Computed values

gamma-CuBr (+1.6% uniaxial strain along [110], other dimensions held) was studied in TASK, where its calculated lowest direct bandgap equals 1.669 eV. Experiment gives unstrained CuBr (cubic, F-43m) a band gap of 2.94 eV (300 K, direct).

Within Stillinger-Weber (force field), a sheet of WMoSe3Te (-0.75% uniaxial strain along a shortest lattice vector) is found to have an energy relative to the unstrained structure of 0.614 meV/atom and a uniaxial membrane stress (negative in compression) of -0.805 N/m.

cubic diamond (C) was studied in DFT (PBE), where its ρ equals 3.501 g/cm^3, its average nearest-neighbor distance ⟨dNN⟩ equals 1.547 angstrom, its lattice parameter a equals 3.572 angstrom and its average distance from the C site to its 4 nearest neighbors equals 1.547 angstrom. In experiments on it, the density is 3.52 g/cm³ (diamond, CVD) and a = 3.57 Å (diamond, natural diamond).

GeSnO4 (Cmmm) was studied in SevenNet-l3i5 (machine-learned potential), where its volume equals 11 Å^3/atom.

KO₄I (I4₁/a, #88) was studied in DFT (PBE) (remark: doubtful), where its average nearest-neighbor distance ⟨dNN⟩ equals 1.978 angstrom.

ZrWC₂ (P-6m2, #187) (+2.4% biaxial strain in the (0001) plane) was studied in DFT (PBEsol), where its strain along the (0001) plane normal equals -0.806 %.

Within DFT (PBEsol), tistarite (Ti₂O₃) (+1% biaxial strain in the (10-10) plane) is found to have a cell length c of 14.02 angstrom, a ρ of 4.637 g/cm^3, an average nearest-neighbor distance ⟨dNN⟩ of 2.004 angstrom, a d_min(Ti–first shell) of 2.003 angstrom, a distance from Ti to its farthest first-shell neighbor of 2.065 angstrom and a strain along the (10-10) plane normal of -1.001 %. Measurements on unstrained Ti2O3 (corundum, R-3c) find a = 5.149, c = 13.642 Å (298 K) and a density of 4486 kg/m³ (calculated density).

Within DFT (r2SCAN), rocksalt InN (Fm-3m, #225) is found to have a calculated lowest direct bandgap of 1.267 eV. Experiment gives InN (P63mc) a band gap of 0.7 eV (approximate).

PtPd₃Ge₂Si₂ (Amm2, #38) was studied in r2SCAN+rVV10 (remark: doubtful: it includes the strain energy of another functional's geometry), where its formation energy per atom equals -0.4 eV/atom.

Zr3TiO8 (I-42m) (+2% biaxial strain in the (110) plane) was studied in SevenNet-l3i5 (machine-learned potential), where its volume equals 12 Å^3/atom.

Within SevenNet-0+D3(BJ) (machine-learned potential), WSeTe (P6₃mc, #186) (-0.75% biaxial strain in the (0001) plane) is found to have a volume of 22 Å^3/atom.

Within GFN1-xTB (tight binding), Ge₉Si (R3m, #160) (+2.4% biaxial strain in the (0001) plane, other dimensions held) is found to have an energy relative to the unstrained structure of 13.24 meV/atom and an average in-plane normal stress (+ tensile, − compressive) of 3.419 GPa.

Within DFT (PBEsol), Ge3Si3N8 (Cc) (+1% biaxial strain in the (001) plane) (remark: doubtful) is found to have a direction-averaged hole mass mh (harmonic mean) of 1.262 m_0.

VBrCl (Cm, #8) (-0.5% uniaxial strain along [100]) was studied in PBE+D3(BJ), where its lattice parameter a equals 6.016 angstrom, its b equals 3.678 angstrom, its cell length c equals 6.018 angstrom, its ρ equals 4.149 g/cm^3, its average nearest-neighbor distance ⟨dNN⟩ equals 2.507 angstrom and its d_min(Br–first shell) equals 2.579 angstrom.

SnPSe₃ (P2₁/c, #14) (-3% uniaxial strain along [100]) was studied in DFT (PBE) (remark: doubtful: the k-points may have missed a band edge, or a crossing of bands), where its CBM effective mass equals 0.63 m_0.

Within PET-OMat-S+D3(BJ) (machine-learned potential), BiSeBr (Pnma, #62) (-1.6% uniaxial strain along [100]) is found to have a volume of 29 Å^3/atom.

Within DFT (r2SCAN), AcCl₃ (P6₃/m, #176) is found to have a volume of 29 Å^3/atom. When AcCl3 (P63/m) is measured, the volume is 28.74 Å³/atom (diffraction).

TaNb3N4 (R-3m) (at 2 GPa) was studied in SevenNet-l3i5 (machine-learned potential), where its volume equals 11 Å^3/atom.

MgIn₂SiO₆ (P-6m2, #187) was studied in DFT-LDA (remark: doubtful: it includes the strain energy of another functional's geometry), where its formation energy per atom equals -2.3 eV/atom.

HfZrNi₂Sn₂ (R3m, #160) (+2% uniaxial strain along [0001]) was studied in SCAN, where its CBM effective mass equals 0.54 m_0.

Within DFT (r2SCAN), TiWO₅ (Amm2, #38) (+2.4% biaxial strain in the (001) plane) is found to have a lattice parameter a of 3.852 angstrom, a b of 3.894 angstrom, a cell length c of 12.54 angstrom, a ρ of 5.502 g/cm^3, an average nearest-neighbor distance ⟨dNN⟩ of 1.906 angstrom and a d_min(O–first shell) of 1.809 angstrom.

Within DFT (r2SCAN), cubic VN is found to have a ρ of 6.234 g/cm^3, an average nearest-neighbor distance ⟨dNN⟩ of 2.053 angstrom, a lattice parameter a of 4.106 angstrom and an average distance from the N site to its 6 nearest neighbors of 2.053 angstrom. Experiment gives it a density of 6.04 g/cm³ (rocksalt, X-ray density) and a = 4.14 Å (cF8).

Within DFT (r2SCAN), LiNi₃O₂F₆ (P2₁/c, #14) is found to have a net spin moment of 0.6 μ_B/atom.

Within MACE-MPA-0 (machine-learned potential), YLiOSe (P3m1, #156) is found to have a frequency of the lowest Γ-point optical mode (negative values denote imaginary frequencies) of 74.12 cm⁻¹.

ZnHg₅S₆ (Pm, #6) was studied in DFT (PBE), where its volume equals 26 Å^3/atom.

TaAl₃ (Imm2, #44) was studied in BLYP, where its average DOS within approximately ±0.2 eV of the Fermi level equals 0.400 states/eV per atom and its average band velocity magnitude at EF equals 6.390 10⁵ m/s.

rhombohedral LaAlO₃ was studied in PET-OMat-S (machine-learned potential), where its volume equals 11 Å^3/atom. As measured, it has a volume of 11.05 Å³/atom (diffraction).

CoPdPt₂Ge₂Si₂ (I4mm, #107) (+0.5% biaxial strain in the (001) plane) was studied in revPBE, where its average DOS within approximately ±0.2 eV of the Fermi level equals 0.233 states/eV per atom, its energy relative to the unstrained structure equals 0.502 meV/atom and its average in-plane normal stress (+ tensile, − compressive) equals 1.030 GPa.

BaZrO₂I₂ (P4mm, #99) (on the lattice of SrZrO2I2) was studied in PBE+D3(BJ), where its CBM effective mass equals 0.65 m_0.

Within SevenNet-l3i5 (machine-learned potential), pseudobrookite-type MgTi₂O₅ (+1% biaxial strain in the (001) plane) is found to have an energy relative to the unstrained structure of 2.439 meV/atom and an average in-plane normal stress (+ tensile, − compressive) of 3.304 GPa.

Within GW (G0W0 from PBE), InBN₂ (P3m1, #156) (on the lattice of GaBN2) is found to have a calculated Eg of 2.6 eV.

NiCuAl₃ (P-3m1, #164) was studied in revPBE, where its average DOS within approximately ±0.2 eV of the Fermi level equals 0.188 states/eV per atom.